- CO$_{2}$-I: rev-vdW-DF2 (remark: without LO-TO splitting) highest Γ-point phonon frequency 2298 cm^-1 [experimental value: CO2 (alpha-CO2 (cubic), Pa-3): highest zone-centre phonon 2344 cm⁻¹ (film, 65 K, infrared transmission spectroscopy)]
- Y2Cu3Si in R-3m: PET-OMat-S (machine-learned potential) (remark: without LO-TO splitting) highest Γ-point phonon frequency 233 cm^-1
- RuIr$_{7}$ intermetallic in Fm-3m, #225: DFT-LDA average DOS within approximately ±0.2 eV of the Fermi level 0.826 states/eV per atom
- O$_{2}$Si in P6$_{3}$22, #182, +2.4% strain applied along the [0001] axis: GGA-PBEsol frequency of the lowest Γ-point optical mode (negative values denote imaginary frequencies) 38.76 cm^-1
- C$_{4}$SiTaZr$_{2}$ in P3m1, #156, +1.5% isotropic strain within the (11-20) plane: HSE mean atomic volume 14.4 A^3/atom
- hafnium zirconium vanadium nitride (HfZrVN$_{3}$) in P3m1, #156: HSEsol (remark: not the ground state; doubtful) average DOS within approximately ±0.2 eV of the Fermi level 0.400 states/eV per atom
- Ti2WPt in Fm-3m: PET-OMat-S (machine-learned potential) mean atomic volume 15.7 A^3/atom
- rubidium sodium lithium sulfide (Rb$_{2}$NaLiS$_{2}$) in P-4m2, #115: GGA-PBEsol n$_{∞}$ (orientational average) 1.938, linear birefringence (e-ray index minus o-ray index) -0.011
- Pt in Fm-3m: r2SCAN+rVV10 mean atomic volume 15.2 A^3/atom [experimental value: volume 15.09 Å³/atom (diffraction)]
- gallium nitride (GaN) in P4$_{2}$/mnm, #136: PBEsol+D3(BJ) (remark: doubtful: it includes the strain energy of another functional's geometry) energy difference ΔE with respect to the wurtzite phase 66.75 meV atom⁻¹
- Mg$_{4}$N$_{6}$PSb in Cm, #8: LAK (remark: doubtful: it includes the strain energy of another functional's geometry) formation energy from the elements -0.83 eV per atom
- BaScAgTeSe2 in Cmc21: r²SCAN hole conductivity effective mass (directional harmonic mean) 0.579 mₑ, max. Γ phonon freq. (computed cell) 222.4 cm^-1, BaScAgSe$_{3}$–BaScAgTe$_{3}$ mixing energy (Cmcm endmembers as reference) 4.868 meV atom⁻¹
- BaAuGaSn$_{2}$ intermetallic in I4mm, #107: optB86b-vdW mean atomic volume 26.1 A^3/atom
- CSi in P-6m2, #187, +0.5% strain applied along the [11-20] axis: rev-vdW-DF2 (remark: without LO-TO splitting) highest Γ-point phonon frequency 993 cm^-1 [experimental value: unstrained CSi (3C (zinc blende), F-43m): highest zone-centre phonon 797.5 cm⁻¹ (292 K, FTIR reflectance)]
- Ge$_{3}$S$_{4}$Se$_{4}$Si in P1, #1: HSE06+D3(BJ) B$_{0}$ 18 GPa
- Hf2ZrGa3 in Cmmm, +2.25% biaxial strain in the (001) plane: MACE-MPA-0 (machine-learned potential) E$_{strain}$ 8.203 meV atom⁻¹, mean in-plane stress (negative in compression) 3.034 GPa